Simulation summary

Within PBEsol+DMFT, Ta2NbN3 in P-62c, #190 is found to have a largest lasting moment of a d shell in the paramagnet of 0.000 μB, a largest instantaneous moment of a d shell of 1.569 μB and a mass enhancement of the quasiparticles of 1.024.
Within r²SCAN+D3(BJ), Sn7GeAs8Se8 in P2, #3 is found to have a volume of 28.9 Å³ per atom.
Within r2SCAN meta-GGA, Ca3Ga3Si2NbO14 in P321, #150 is found to have a volume of 12.3 Å³ per atom.
Within RS-DDH, monoclinic HfO2 in P21/c (at 2 GPa) is found to have a computed smallest direct gap of 6.219 eV. In the lab, HfO2 (monoclinic, P21/c) at ambient pressure shows a smallest direct gap of 5.61 eV (powder, 300 K, diffuse reflectance).